Task: estimate the HISS result for aluminum niobate (space group P2/c).
Answer: mean atomic volume 9.9 Å3/atom

Q: What does B1WC give for MgZnPb<sub>2</sub>Br<sub>8</sub> (space group C2/m) (uniaxial strain ∥ [010]: -3%)?
A: The calculated E<sub>g</sub> (direct) is 3.836 eV.

Task: estimate the HISS+SOC result for HfPt<sub>2</sub>Si<sub>2</sub> (space group I4/mmm).
Answer: calculated band-gap energy 0.00 eV

Q: What does PET-MAD-S 1.6 (machine-learned potential) give for TaCu (space group Pmmn) (remark: doubtful: it relaxed to a cell whose proportions differ from the given one's by over 8%)?
A: The E<sub>form</sub> is 0.08 eV per atom.

Q: What does GGA-PBEsol give for RuTiAl (space group I4mm)?
A: The average DOS within approximately ±0.2 eV of the Fermi level is 1.026 states/eV per atom, the Fermi-surface average of v<sub>F</sub> is 1.894 10⁵ m/s, the near-E<sub>F</sub> spin polarization is -6.06 %, the Voigt–Reuss–Hill shear modulus is 78.77 GPa, the E<sub>VRH</sub> is 205.5 GPa and the elastic constant C<sub>11</sub> is 278.0 GPa.

Task: estimate the HSE result for InGa<sub>2</sub>BP<sub>4</sub> (space group R3m) (keeping the InGa<sub>2</sub>BAs<sub>4</sub> lattice).
Answer: calculated band-gap energy 0.66 eV

Task: estimate the r²SCAN result for V5In (space group Cmmm).
Answer: mean atomic volume 14.5 Å3/atom

Task: estimate the r²SCAN+D3(BJ) result for Cs3TaS2Se2 (space group Fmm2).
Answer: CBM effective mass 0.99 mₑ

Q: What does MACE-MPA-0 (machine-learned potential) give for DyPtSi<sub>3</sub> (space group I4mm)?
A: The Voigt–Reuss–Hill shear modulus is 47.49 GPa, the E<sub>VRH</sub> is 127.3 GPa, the elastic constant C<sub>11</sub> is 173.8 GPa, the elastic constant C<sub>12</sub> is 85.85 GPa, the elastic constant C<sub>13</sub> is 116.6 GPa and the elastic constant C<sub>33</sub> is 248.3 GPa.

Q: What does SevenNet-0 (machine-learned potential) give for Ir<sub>3</sub>Ru (space group Imm2)?
A: The maximum zone-centre phonon frequency ω<sub>max</sub> of the modelled cell is 110.9 cm⁻¹ and the mixing energy relative to Ru and Ir in the P63/mmc structure is -18.05 meV per atom.

Task: estimate the HSE result for AgBi3O6 (space group P2/m).
Answer: calculated E<sub>g</sub> (direct) 1.692 eV

Q: What does LDA give for NbAgCo<sub>4</sub> (space group F-43m) (remark: doubtful: it includes the strain energy of another functional's geometry)?
A: The E<sub>form</sub> is -0.05 eV per atom.

Q: What does GGA-PBEsol give for La<sub>2</sub>ScZrP<sub>4</sub> (space group P2/m) (remark: without LO-TO splitting)?
A: The highest-frequency Γ mode without LO–TO splitting is 324 cm⁻¹.

Q: What does PET-MAD-S 1.6 (machine-learned potential) give for TaNb<sub>5</sub>Mo<sub>4</sub>Rh<sub>2</sub> (space group I4/mmm)?
A: The K<sub>0</sub> is 182 GPa.

Task: estimate the BEEF-vdW result for W<sub>2</sub>IrRh (space group P4/mmm) (remark: without LO-TO splitting).
Answer: highest-frequency Γ mode without LO–TO splitting 185 cm⁻¹

Q: What does HSE12s give for IrGe<sub>2</sub> (space group Pnnm) (remark: without LO-TO splitting)?
A: The highest-frequency Γ mode without LO–TO splitting is 282 cm⁻¹.

Task: estimate the PET-OMat-S (machine-learned potential) result for CaMgAgY (space group F-43m).
Answer: Voigt–Reuss–Hill shear modulus 17.82 GPa, E<sub>VRH</sub> 46.37 GPa, elastic constant C<sub>11</sub> 52.74 GPa, elastic constant C<sub>12</sub> 31.94 GPa, elastic constant C<sub>44</sub> 25.56 GPa and Poisson's ratio (Hill) 0.301

Q: What does evGW0@PBEsol give for hafnium oxide (space group Pmn2<sub>1</sub>)?
A: The calculated band-gap energy is 5.82 eV.
Measurements on HfO2 (phase not stated) find a band gap of 6.0 eV (gate dielectric).

Task: estimate the HSE12 result for CaZrIr2 (space group P4/mmm).
Answer: calculated band-gap energy 0.00 eV

Task: estimate the r²SCAN result for MnAu<sub>2</sub>Ga (space group Fm-3m) (keeping the MnCu<sub>2</sub>Ga lattice).
Answer: average DOS within approximately ±0.2 eV of the Fermi level 0.294 states/eV per atom, Fermi-surface average of v<sub>F</sub> 9.767 10⁵ m/s, near-E<sub>F</sub> spin polarization -16.72 % and largest on-site spin moment 3.728 μ_B

Q: What does r²SCAN+D3(BJ) give for PtSnTe<sub>3</sub>S (space group P3m1) (uniaxial strain ∥ [11-20]: -0.5%)?
A: The mean atomic volume is 26.2 Å3/atom.

Q: What does r²SCAN give for WAl (space group P4/nmm) (keeping the WSi lattice)?
A: The average nearest-neighbour interatomic distance is 2.614 Å and the mean distance d<sub>avg</sub> of the 14 nearest atoms from the Al site is 2.812 Å.

Q: What does r²SCAN+D3(BJ) give for antimony trisulfide (space group P2<sub>1</sub>/c) (under biaxial strain of +0.8% in the (010) plane)?
A: The elastic strain energy is 0.713 meV per atom and the mean in-plane stress (negative in compression) is 0.546 GPa.

Q: What does SG4 give for BaSi2 (space group P4332) (-1% biaxial strain in the (111) plane)?
A: The mean atomic volume is 24.0 Å3/atom.
In the lab, unstrained BaSi2 (P-3m1) shows a volume of 25.20 Å³/atom (diffraction).

Task: estimate the PET-OMat-S (machine-learned potential) result for LaTiSiGe2 (space group I-4m2).
Answer: lowest ω<sub>opt</sub>(Γ) (< 0 if imaginary) 115.2 cm⁻¹

Task: estimate the LDA result for PdGa<sub>2</sub>S<sub>4</sub> (space group C2/m).
Answer: E<sub>form</sub> -0.60 eV per atom

Task: estimate the PET-MAD-S 1.6 (machine-learned potential) result for C15 TaV<sub>2</sub> ((111) in-plane biaxial strain of +1.6%, no out-of-plane cell relaxation) (remark: without LO-TO splitting).
Answer: highest-frequency Γ mode without LO–TO splitting 295 cm⁻¹

Task: estimate the r²SCAN result for IrWO<sub>4</sub> (space group I4<sub>1</sub>md) (remark: without LO-TO splitting).
Answer: highest-frequency Γ mode without LO–TO splitting 761 cm⁻¹

Task: estimate the PET-OMAD-S+D3(BJ) (machine-learned potential) result for PdS2Cl6 (space group P-1) (at 4 GPa) (remark: doubtful: it relaxed to a cell whose proportions differ from the given one's by over 8%).
Answer: lowest ω<sub>opt</sub>(Γ) (< 0 if imaginary) 69.26 cm⁻¹

Task: estimate the GGA-PBEsol result for LiAg<sub>3</sub>Ge<sub>2</sub>O<sub>6</sub> (space group P2<sub>1</sub>).
Answer: K<sub>0</sub> 79 GPa

Q: What does GGA-PBEsol give for La<sub>6</sub>P<sub>4</sub>TeSe (space group C2/m) (remark: doubtful: it relaxed to a cell whose proportions differ from the given one's by over 8%)?
A: The E<sub>form</sub> is -1.70 eV per atom.

Q: What does r²SCAN give for Sc<sub>2</sub>Ni<sub>3</sub>Pt (space group R-3m)?
A: The D<sub>calc</sub> is 8.889 g/cm^3, the average nearest-neighbour interatomic distance is 2.594 Å, the unit cell dimension a is 4.866 Å, the c lattice constant is 12.60 Å and the mean distance d<sub>avg</sub> of the 12 nearest atoms from the Ni site is 2.693 Å.